hexagonal zinc telluride (P6_3mc, hexagonal), biaxially strained by -1.5% in the (0001) plane by PBE+D3(BJ) -> calculated band gap 1.3 eV; vs lab value: ZnTe (P63mc): band gap 2.3 eV (nanostructure, micro-photoluminescence of single nanowires at room temperature)